orthorhombic RbCu$_{2}$Br$_{3}$ (space group Cmcm) by r²SCAN → net moment 0.00 μB/atom
trigonal CsBiW$_{2}$O$_{8}$ (space group P-3) by HSE → computed least direct gap 5.26 eV
antiperovskite Ca3PbN by r²SCAN → energy of formation -0.93 eV/atom
orthorhombic BeScAlS$_{4}$ (space group Pnma) by r2SCANh → volume 20.1 Å³/atom
O1-CoO$_{2}$ by r2SCAN+U → largest atomic moment 1.04 μB, magnetisation 0.00 T, lead of parallel spins over the best other order -18.4 meV per magnetic atom
rhombohedral CaC$_{6}$ by r²SCAN → shear modulus 112 GPa, Young's modulus 276 GPa
KPdIrF7 (space group C2/c) by r²SCAN → largest altermagnetic splitting 0.17 eV, mean altermagnetic splitting 0.029 eV, lead of the best altermagnetic order over the best other 3.9 meV per magnetic atom
cubic CrF$_{3}$ (space group Im-3) by r2SCAN+U → largest atomic moment 2.40 μB, magnetisation 0.00 T, lead of parallel spins over the best other order -4 meV per magnetic atom; vs experiment: CrF3 (rhombohedral VF3 type, R-3c): ordered moment = 3 μB (for Cr, neutron diffraction)
monoclinic HgV$_{2}$O$_{6}$ (space group C2/c) by r2SCAN+rVV10 → energy of formation -2.06 eV/atom
monoclinic NaSO$_{3}$F·H$_{2}$O (space group P2$_{1}$) by r2SCAN+rVV10 → net moment 0.00 μB/atom
WCr (space group Pm-3m) by GGA-PBE → energy of formation 0.03 eV/atom
rhombohedral K$_{3}$MnCrO$_{8}$ (space group R3m) by r²SCAN → net moment 0.00 μB/atom
cubic Ra$_{2}$AcBiO$_{6}$ (space group Fm-3m) by HSE → computed least direct gap 3.84 eV
hexagonal Hf$_{5}$Ga$_{4}$ (space group P6$_{3}$/mcm) by r²SCAN → volume 18.7 Å³/atom
monoclinic Si$_{3}$O$_{5}$(OH)$_{2}$ (space group C2) by DD-r2SCANH → computed band gap 10.56 eV
orthorhombic Sr$_{3}$Bi$_{2}$Co$_{2}$O$_{9}$ (space group Imm2) by r²SCAN → volume 14.9 Å³/atom
Ti2CBi2 (space group P63/mmc) by r²SCAN → energy of formation -0.53 eV/atom
tetragonal Ca$_{3}$Fe$_{2}$O$_{5}$Cl$_{2}$ (space group I4/mmm) by r2SCAN+U+rVV10 → energy of formation -2.52 eV/atom
SrCu2FeO4 (space group P42/mmc) by r2SCAN+U → volume 11.7 Å³/atom
monoclinic Na(HF)$_{2}$F·H$_{2}$O (space group C2/m) by r2SCAN+rVV10 → volume 11.0 Å³/atom
Li2InGaS4 (space group Pc) by HSE → computed least direct gap 3.73 eV
Sr2CrOsO6 (space group I4/m) by r²SCAN → net moment 0.00 μB/atom; vs experiment: Sr2CrOsO6 (R-3): saturation moment per atom = 0.022 μB (polycrystal, 4.5 K, vibrating-sample magnetometry up to 35 T)
Sr2Ru2O7 (space group Fd-3m) by r²SCAN → density 5.72 g/cm³, energy above competing phases 81 meV/atom, cohesive energy 5.17 eV/atom, states at Fermi level 0.34 per eV per atom
trigonal Li$_{2}$BaS$_{2}$ (space group P-3m1) by PBE0 → band gap by PBE0 4.40 eV